{"compound": "hexagonal Gd2H3S3Sc", "space_group": "P-6m2, hexagonal", "method": "r2SCAN meta-GGA", "mean atomic volume [Å³/atom]": 14.7}
{"compound": "Ba2Pb5Bi", "space_group": "I4/mmm", "method": "r2SCAN meta-GGA", "mean atomic volume [Å³/atom]": 33.6}
{"compound": "monoclinic O6Se2Ti", "space_group": "P2_1, monoclinic", "method": "r²SCAN+rVV10", "mean atomic volume [Å³/atom]": 13.5, "measured": "O6Se2Ti (P21/c): volume = 13.75 Å³/atom (diffraction)"}
{"compound": "tetragonal F6GdNaRb2", "space_group": "I4/m, tetragonal", "method": "r²SCAN+rVV10", "mean atomic volume [Å³/atom]": 17.2}
{"compound": "monoclinic Li2Se4SiZn", "space_group": "Pc, monoclinic", "method": "r²SCAN+rVV10", "mean atomic volume [Å³/atom]": 22.4}
{"compound": "orthorhombic Br5LaTl2", "space_group": "Pnma, orthorhombic", "method": "r²SCAN+rVV10", "mean atomic volume [Å³/atom]": 32.0}
{"compound": "trigonal CLiN2Ta2", "space_group": "P-3m1, trigonal", "method": "DFT (PBE)", "mean atomic volume [Å³/atom]": 10.8}
{"compound": "tetragonal Be2CaGeSi", "space_group": "I4mm, tetragonal", "method": "DFT (PBE)", "mean atomic volume [Å³/atom]": 15.6}
{"compound": "tetragonal BiLa2", "space_group": "I4/mmm, tetragonal", "method": "r2SCAN meta-GGA", "mean atomic volume [Å³/atom]": 34.5}
{"compound": "tetragonal Co2FO4P", "space_group": "I4_1/amd, tetragonal", "method": "r²SCAN+U+rVV10", "mean atomic volume [Å³/atom]": 11.3}
{"compound": "orthorhombic Ag2Cl4Pd", "space_group": "Cmce, orthorhombic", "method": "DFT (PBE)", "mean atomic volume [Å³/atom]": 24.9, "measured": "volume = 23.43 Å³/atom (diffraction)"}
{"compound": "tetragonal Ni4Si2Y", "space_group": "I4/mcm, tetragonal", "method": "r2SCAN meta-GGA", "mean atomic volume [Å³/atom]": 13.2}
{"compound": "Hf2AsTe", "space_group": "R3m", "method": "r2SCAN meta-GGA", "mean atomic volume [Å³/atom]": 22.1}
{"compound": "cubic Ar2F6KRu", "space_group": "Fm-3m, cubic", "method": "r2SCAN meta-GGA", "mean atomic volume [Å³/atom]": 19.2}
{"compound": "monoclinic Cl6Pb2Yb", "space_group": "P2_1/m, monoclinic", "system": "without spin polarization", "method": "r2SCAN meta-GGA", "mean atomic volume [Å³/atom]": 29.9}
{"compound": "NiAs-type CoS", "space_group": "P6_3/mmc, hexagonal", "method": "DFT (PBE)", "mean atomic volume [Å³/atom]": 12.4, "measured": "volume = 12.66 Å³/atom (diffraction)"}
{"compound": "monoclinic CoSZr2", "space_group": "P2_1/m, monoclinic", "system": "without spin polarization", "method": "r2SCAN meta-GGA", "mean atomic volume [Å³/atom]": 16.2}
{"compound": "β-O3Te", "method": "DFT (PBE)", "mean atomic volume [Å³/atom]": 12.2, "measured": "volume = 11.35 Å³/atom (diffraction)"}
{"compound": "trigonal Bi2Mg7Sb5Sm2", "space_group": "P-3m1, trigonal", "method": "r2SCAN meta-GGA", "mean atomic volume [Å³/atom]": 28.0}
{"compound": "tetragonal AgBaFSe", "space_group": "P4/nmm, tetragonal", "method": "r²SCANh", "mean atomic volume [Å³/atom]": 22.4}
{"compound": "orthorhombic BaFe2S3", "space_group": "Cmcm, orthorhombic", "method": "r2SCAN meta-GGA", "mean atomic volume [Å³/atom]": 22.6, "measured": "volume = 21.70 Å³/atom (diffraction)"}
{"compound": "Sr2CrOsO6", "space_group": "Pmma", "method": "r²SCAN+U", "mean atomic volume [Å³/atom]": 11.9}
{"compound": "monoclinic AgKO2", "space_group": "C2/m, monoclinic", "method": "r²SCAN+rVV10", "mean atomic volume [Å³/atom]": 15.5}
{"compound": "monoclinic Ga3Sc5", "space_group": "C2/m, monoclinic", "method": "r2SCAN meta-GGA", "mean atomic volume [Å³/atom]": 20.9}
{"compound": "trigonal Ba2FeO6Os", "space_group": "P-3m1, trigonal", "method": "r2SCAN meta-GGA", "mean atomic volume [Å³/atom]": 13.4}
{"compound": "Ba7NiIn2", "space_group": "C2", "system": "no spin", "method": "r2SCAN meta-GGA", "mean atomic volume [Å³/atom]": 50.8}
{"compound": "rhombohedral AgF6Ru", "space_group": "R-3, rhombohedral", "method": "r²SCAN+rVV10", "mean atomic volume [Å³/atom]": 13.9}
{"compound": "YPtGa2", "space_group": "Cmcm", "system": "no spin", "method": "r2SCAN meta-GGA", "mean atomic volume [Å³/atom]": 18.3}
{"compound": "rhombohedral CCrMoN", "space_group": "R3m, rhombohedral", "method": "r2SCAN meta-GGA", "mean atomic volume [Å³/atom]": 9.6}
{"compound": "hexagonal MgS2Zr", "space_group": "P6_3/mmc, hexagonal", "method": "DFT (PBE)", "mean atomic volume [Å³/atom]": 17.8}
{"compound": "orthorhombic BeCoSi", "space_group": "Pnma, orthorhombic", "method": "r2SCAN meta-GGA", "mean atomic volume [Å³/atom]": 11.0}
{"compound": "orthorhombic AsBO3", "space_group": "Fdd2, orthorhombic", "method": "r2SCAN meta-GGA", "mean atomic volume [Å³/atom]": 17.6}